ordered In₀.₈Al₀.₂P [I-4, #82], substitutional Ge impurity at the P site (next to 4 In), 1 in 15; PBEsol; lattice constant a 9.199 Å; lattice constant c 5.781 Å; mean distance from the doped site to its 4 nearest neighbours 2.576 Å; change in volume per atom 0.822 %
NbSnS4 [P2/m]; PBE+D3(BJ); lattice constant a 5.588 Å; lattice constant b 3.498 Å; lattice constant c 6.452 Å; density 4.475 g/cm³; mean distance to the nearest neighbour 2.492 Å; β of the conventional cell 90.74 °
MoTaS₂Se₂ [P3m1, #156], substitutional Sb impurity at the S site (next to 3 Ta), 1 in 8; PBE+D3(BJ); lattice constant a 3.268 Å; lattice constant c 12.66 Å; mean distance from the doped site to its 3 nearest neighbours 2.872 Å; change in volume per atom 1.166 %
barium strontium tantalum oxide (Ba₃SrTa₂O₉) [P-3m1, #164]; LDA; lattice constant a 5.876 Å; lattice constant c 7.474 Å [experiment: a = 5.95, c = 7.47 Å (powder)]
WMoS3Se [P3m1], Cl substituting for S (site 5 of 6), 1 in 18; PBE+D3(BJ); lattice constant a 3.181 Å; lattice constant c 24.54 Å; mean distance from the doped site to its 3 nearest neighbours 2.525 Å; change in volume per atom -0.146 %
SnGeSiN₄ [Cc, #9]; PBEsol; lattice constant a 6.890 Å; lattice constant b 9.929 Å; lattice constant c 5.954 Å
tungsten gallium nitride (W₃GaN) [Pm-3m, #221], substitutional S impurity at the N site, 25% S; PBEsol; lattice constant a 4.162 Å; mean distance from the doped site to its 6 nearest neighbours 2.219 Å; change in volume per atom 5.881 %
MgPbSSe [R3m], Cl substituting for Se, 25% Cl; PBEsol; lattice constant a 3.887 Å; lattice constant c 20.79 Å; mean distance from the doped site to its 6 nearest neighbours 2.929 Å; change in volume per atom -0.924 %
nickel telluride (NiTe₂) [C2/m, #12], substitutional Co impurity at the Ni site, under -0.75% of biaxial strain in the (10-10) plane, 1 in 8; rev-vdW-DF2; lattice constant a 6.799 Å; lattice constant b 3.808 Å; lattice constant c 5.082 Å; mean distance from the doped site to its 6 nearest neighbours 2.542 Å; change in volume per atom -0.164 %
cubic SrTiO₃, substitutional Ta impurity at the Ti site, 1 in 7; PBEsol; lattice constant a 3.917 Å; mean distance from the doped site to its 6 nearest neighbours 1.972 Å; change in volume per atom 1.616 %
Ta₂NbAsO₁₀ [Amm2, #38]; PBE; lattice constant a 7.023 Å; lattice constant b 7.034 Å; lattice constant c 9.276 Å; density 4.999 g/cm³; mean distance to the nearest neighbour 1.822 Å; mean distance from Ta to its 5 nearest neighbours 1.928 Å
GaAl5As6 [P3m1], Zn substituting for Al (site 4 of 5), 1 in 15; PBE; lattice constant a 4.062 Å; lattice constant c 19.84 Å; mean distance from the doped site to its 4 nearest neighbours 2.478 Å; change in volume per atom -0.093 %
chalcopyrite CuBS₂, substitutional Si impurity at the B site, 1 in 8; r2SCAN; lattice constant a 5.025 Å; lattice constant c 9.131 Å; mean distance from the doped site to its 4 nearest neighbours 2.148 Å; change in volume per atom 2.565 %
calcium silver phosphide (CaAgP) [P-62m, #189]; PBEsol; lattice constant a 6.930 Å; lattice constant c 4.145 Å [experiment: a = 7.043, c = 4.161 Å (hexagonal ordered-Fe2P type, 300 K, powder XRD)]
BaSr2Ti3O9 [P-3m1]; PBE; lattice constant a 5.609 Å; lattice constant c 6.864 Å
Nb₂TaCN₂ [I4mm, #107], substitutional P impurity at the N site (next to 2 Nb and 4 Ta), 1 in 10; r2SCAN; lattice constant a 3.171 Å; lattice constant c 13.56 Å; mean distance from the doped site to its 6 nearest neighbours 2.464 Å; change in volume per atom 3.571 %